Computed values

SrLaNO (R3m)
functional: MACE-MPA-0+D3(BJ) (machine-learned potential)
volume per atom: 18 Å^3/atom

BaSrTi2O6 (Pmm2), 2 + 2 superlattice
functional: SevenNet-l3i5 (machine-learned potential)
volume per atom: 13 Å^3/atom

CuPdAu₂Ni₂Sn₄ (P3m1), periodic 2/2 multilayer
functional: PBEsol
volume per atom: 18 Å^3/atom

A15 V₃Pt (Pm3̄n)
functional: r2SCAN
volume per atom: 14 Å^3/atom
measured: volume 13.95 Å³/atom (diffraction)

Nb₅RuGe₂ (P4̄m2)
functional: PBEsol
volume per atom: 16 Å^3/atom

TaCo₄Cu (F4̄3m)
functional: r2SCAN
volume per atom: 12 Å^3/atom

CdZn2SeTe2 (C222)
functional: PET-OMat-S (machine-learned potential)
volume per atom: 27 Å^3/atom

ordered Hf₀.₅Zr₀.₅NiSi₂ (P4mm)
functional: r2SCAN
volume per atom: 15 Å^3/atom